Lattice constant a: theory against experiment

Cs5Hg19 (I4/m). Calculations give 12.05 Å with DFT-r2SCAN. Measurements give 11.803 Å (diffraction).

L21 YAg2In. Calculations give 6.953 Å with DFT-r2SCAN and 6.878 Å with DFT-PBEsol. Measurements give 6.914 Å (diffraction).

layered perovskite Sr2RuO4 (I4/mmm). Calculations give 3.833 Å with DFT-PBEsol, 3.914 Å with B3LYP, 3.873 Å with optB88-vdW, 3.855 Å with DFT-r2SCAN, 3.842 Å with HSE06+D3, 3.794 Å with DFT (LDA), 3.874 Å with PBE0 and 3.873 Å with DFT-HSE06. Measurements give 3.871 Å (diffraction), 3.87 Å (K2NiF4 type) and 3.864 Å (100 K, synchrotron powder XRD).

Er2O2S (P-3m1). Calculations give 3.733 Å with DFT-PBEsol. In the lab it is 3.76 Å (powder XRD).

L12 ZrPt3 (Pm-3m). Calculations give 3.992 Å with DFT-PBEsol and 4.022 Å with DFT-r2SCAN. Measurements give 3.99 Å (diffraction).

pyrochlore Lu2Ti2O7. Calculations give 9.963 Å with DFT-PBEsol and 9.999 Å with DFT-r2SCAN. In the lab it is 10.024 Å (cubic pyrochlore, 0 K, powder X-ray diffraction), 10.011 Å and 10.026 Å (X-ray diffraction).

ThPt2Si2 (P4/nmm). Calculations give 4.276 Å with DFT-r2SCAN. Experiment gives 4.255 Å (diffraction).

CuPS3 (P42/mnm). Calculations give 5.251 Å with DFT-PBEsol, 5.429 Å with DFT-HSE06 and 5.318 Å with DFT-r2SCAN. In the lab it is 5.256 Å (X-ray diffraction).

Heusler Co2MnGa (Fm-3m). Calculations give 5.633 Å with DFT-PBEsol, 5.716 Å with DFT-PBE and 5.677 Å with DFT-r2SCAN. Measurements give 5.77 Å (L21, 298 K), 5.767 Å (Heusler) and 5.764 Å (X-ray diffraction).

Ni2SiO4 (Fd-3m). Calculations give 8.043 Å with PBE0, 7.974 Å with HSEsol, 8.042 Å with DFT-r2SCAN, 8.02 Å with r2SCAN+rVV10, 8.124 Å with DFT-PBE, 7.923 Å with DFT (LDA), 8.021 Å with DFT-PBEsol and 8.047 Å with DFT-HSE06. Experiment gives 8.044 Å (spinel, single crystal, single-crystal X-ray diffraction), 8.043 Å (γ (spinel), 296 K, X-ray diffraction), 8.045 Å (spinel) and 8.045 Å (293 K, diffraction).

FeSe2 (Pa-3). Calculations give 5.714 Å with PBE+D3(BJ) and 5.692 Å with DFT-PBEsol. Experiment gives 5.786 Å (pyrite, single crystal, FeSe2-x, x from 0 to 0.05, high-pressure synthesis), 5.783 Å (dzharkenite, pyrite type) and 5.776 Å (powder).

CaBe2P2 (P-3m1). Calculations give 3.715 Å with DFT-PBEsol, 3.745 Å with DFT-r2SCAN and 3.732 Å with DFT-HSE06. Experiment gives 3.76 Å (Guinier X-ray powder diffraction).

Ta2Mo2O11 (R-3m). Calculations give 5.672 Å with PBE+D3(BJ). Measurements give 5.627 Å (single crystal, X-ray diffraction).

ScI3 (R-3). Calculations give 7.244 Å with HSE06+D3 and 7.191 Å with r2SCAN+D3(BJ). Experiment gives 7.149 Å (BiI3 type) and 7.135 Å (BiI3 type).

RuI3 (R-3). Calculations give 6.845 Å with r2SCAN+rVV10. Measurements give 6.791 Å (single crystal, 300 K, single-crystal X-ray diffraction).

eitelite Na2Mg(CO3)2. Calculations give 4.969 Å with revTPSS, 4.933 Å with DFT-HSE06, 4.869 Å with DFT (LDA), 4.954 Å with optB86b-vdW, 4.932 Å with PBE0, 4.993 Å with DFT-PBE, 4.924 Å with DFT-r2SCAN and 4.946 Å with DFT-PBEsol. Measurements give 4.939 Å (single crystal, synchrotron single-crystal XRD) and 4.96 Å.